Calculated properties

Compound, Symmetry, Case, Theory, Remark, Result, measured
zinc-blende ZnS, -, -, PBEsol, -, direction-averaged optical dielectric constant 6.064; polarization-averaged long-wavelength refractive index 2.463; optical birefringence (extraordinary minus ordinary) 0.000, "electronic permittivity 5.13, refractive index 2.2653 (at 2000 nm, minimum deviation in a prism); ZnS (wurtzite, P63mc): size of the birefringence 0.004 (single crystal, at 1400 nm)"
monoclinic AlTaO4 (aluminum tantalate), C2/m, "(100) slab, d_slab = 11.6 Å", PBE, -, theoretical lowest direct bandgap 4.077 eV, -
orthorhombic In2B3N5, Imm2, "carbon at the nitrogen position (site 1 of 3), 10% C doping", mBJ, -, total spin magnetic moment of the cell 1.001 μ_B; max. atomic spin moment ms 0.197 μ_B, -
HfO2, P42/nmc, "(101) surface, 11.9 Å film", PBEsol, doubtful: it includes the strain energy of another functional's geometry, surface energy γ 1.40 J m⁻², -
cubic ordered Al0.25Ga0.75P, P-43m, -, PBE, -, volume 20.9 A^3/atom, -
rhombohedral GaBP2, R3m, "sulfur at the phosphorus position (next to 3 B and 1 Ga), +1.6% biaxial strain in the (0001) plane (cubic {111}), 1 in 14 substituted", PBE, -, a 3.602 Å; c 17.59 Å; mean dopant-site bond length (CN = 4) 2.438 Å; relative change in volume per atom -0.293 %, -
orthorhombic PbSn3O8 (010) surface, Cmmm, d_slab = 10.3 Å, PBE+D3(BJ), -, theoretical lowest direct bandgap 0.393 eV, -
tetragonal Ti3SiO8, P-4m2, -, PBEsol0, -, theoretical widest gap in the density of states around EF 5.710 eV; theoretical electronic gap between occupied and empty levels 5.710 eV, -
rhombohedral Mg2Sn2As3 (11-20) surface, R3m, d_slab = 10.1 Å, PET-OMAD-S (machine-learned potential), -, surface energy γ 0.49 J m⁻², -
orthorhombic Fe2CoAu (110) surface, Pmmm, d_slab = 6.5 Å, PBE, -, net spin moment 1.89 Bohr magnetons per atom, -
monoclinic ordered InCl0.5I0.5, C2/m, -, PBEsol, -, ΔHf -0.69 eV/atom, -
trigonal ordered In0.25Ga0.75N, P3m1, "germanium at the gallium position (site 2 of 3), 16.7% Ge doping", PBEsol, -, a 3.287 Å; c 10.73 Å; mean dopant-site bond length (CN = 4) 1.962 Å; relative change in volume per atom 1.626 %, -